hexagonal CdAg$_6$Al (space group #187) was studied in DFT (r2SCAN), where its atomic volume equals 17.3 Å^3/atom.
Within PET-OMAD-S (machine-learned potential), trigonal CaMg$_2$BiAs (space group #156) is found to have an atomic volume of 26.1 Å^3/atom.
Zr2CuP (space group Amm2) was studied in hybrid DFT (HSE06), where its atomic volume equals 17.0 Å^3/atom.
Within DFT (r2SCAN), tetragonal Hf$_2$PdAg (space group #123) is found to have an atomic volume of 18.7 Å^3/atom.
ScInPbBr6 (space group P312) was studied in DFT (LDA), where its atomic volume equals 32.4 Å^3/atom.
orthorhombic ZrNbMo (space group #74) was studied in DFT (r2SCAN), where its atomic volume equals 19.2 Å^3/atom.
monoclinic Cu$_2$CdSiS$_2$Se$_2$ (space group #5) was studied in hybrid DFT (HSE06), where its atomic volume equals 21.0 Å^3/atom.
tetragonal Al$_2$S$_2$Se (space group #109) was studied in DFT (r2SCAN), where its atomic volume equals 24.6 Å^3/atom.
Within DFT (PBEsol), monoclinic BaSr$_2$Ca$_2$Te$_5$ (space group #12) is found to have an atomic volume of 35.2 Å^3/atom.
tetragonal Ba$_2$Ag$_2$SeTeF$_2$ (space group #99) (+1.5% biaxial strain parallel to (100)) was studied in PBEsol+D3(BJ), where its atomic volume equals 22.1 Å^3/atom.
LaScS2 (space group P4/mmm) was studied in DFT (PBEsol), where its atomic volume equals 21.4 Å^3/atom.
Within DFT (r2SCAN), orthorhombic V$_4$MoW$_3$ (space group #69) is found to have an atomic volume of 14.6 Å^3/atom.
orthorhombic Cs$_2$Ni$_3$Se$_4$ (space group #69) was studied in hybrid DFT (HSE06), where its atomic volume equals 27.8 Å^3/atom.
Measurements on unstrained NiGe (Pnma) find a volume of 13.40 Å³/atom (diffraction). Within hybrid DFT (HSE06), orthorhombic NiGe (+1.6% biaxial strain parallel to (010)) is found to have an atomic volume of 13.3 Å^3/atom.
Within HISS+SOC, monoclinic Ba$_2$Ca$_2$Ag$_4$As$_3$P (space group #8) is found to have an atomic volume of 24.5 Å^3/atom.
tetragonal Nb$_3$Al (space group #123) was studied in HSE03, where its atomic volume equals 17.3 Å^3/atom.